crystal  symmetry  system  lab value  theory  remark  result
zinc-blende ZnS  -  -  volume = 20.51 Å³/atom (diffraction)  r²SCAN  -  volume 19.6 Å³ per atom
Pt3Zn3AlSn  Amm2  -  -  LDA  -  density of states within about 0.2 eV of the Fermi level 0.311 states/eV per atom
AlGaIn2O6  R3  (0001) biaxial strain, ε = +1.6%  -  SevenNet-0 (machine-learned potential)  -  energy relative to the unstrained cell 6.446 meV/atom; mean in-plane stress, positive in tension 5.655 GPa
ReSnTe4  P-6m2  -  -  LDA  -  density of states within about 0.2 eV of the Fermi level 0.727 states/eV per atom
SnTiS4  P3m1  fixed ZrSnS4 cell  -  LDA+SOC  -  calculated smallest direct gap 0.478 eV
Mo2CoCsO8  P-1  -  -  PBE+U  -  lattice constant a 5.588 Å; lattice constant b 5.627 Å; lattice constant c 8.477 Å
Zr2PbBaO6  I4mm  -  -  PBEsol  -  density 7.128 g/cm³; mean distance to the nearest neighbour 2.175 Å; lattice constant a 5.875 Å; lattice constant c 8.409 Å; mean distance from the Zr site to its 5 nearest neighbours 2.071 Å
rutile titania  P42/mnm  (100) biaxial strain, ε = +0.75%  unstrained TiO2 (P42/mnm): volume = 10.41 Å³/atom (diffraction)  PBEsol  -  volume 10.4 Å³ per atom
NiSi2  Fm-3m  -2% uniaxial strain along [110]  -  PET-MAD-S 1.6 (machine-learned potential)  without LO-TO splitting  highest zone-center phonon 353 cm⁻¹
CdKCsSe2  P-4m2  -  -  PBEsol  -  hole mass (harmonic mean over directions) 1.127 m_e; shear modulus (Hill average) 8.61 GPa; Young's modulus (Hill average) 23.31 GPa; elastic constant C11 36.10 GPa; elastic constant C12 20.11 GPa
ZrNbRu2Si2  Pm  -1% biaxial strain in the (010) plane  -  r²SCAN  -  density of states within about 0.4 eV of the Fermi level 0.530 states/eV per atom; energy relative to the unstrained cell 2.090 meV/atom; mean in-plane stress, positive in tension -2.609 GPa
rock-salt calcium sulphide  Fm-3m  (001) biaxial strain, ε = +1.5%  unstrained CaS (NaCl type, Fm-3m): smallest direct gap = 5.34 eV (single crystal, 2 K, direct gap at X point)  GW (G0W0@LDA)  -  calculated smallest direct gap 5.121 eV